DFT results

ZnGeN$_{2}$ [No. 14] / PBE / mean electronic relative permittivity 5.974 / long-wavelength refractive index (mean over directions) 2.444 [experiment: ZnGeN2 (alloy, P63mc): refractive index = 2.35 (film, at 632.8 nm, rutile prism coupling)]
ordered Cs$_{0.5}$Li$_{0.5}$Cl [No. 129] / PBEsol / mean electronic relative permittivity 2.753 / long-wavelength refractive index (mean over directions) 1.659 / birefringence (extraordinary less ordinary index) -0.023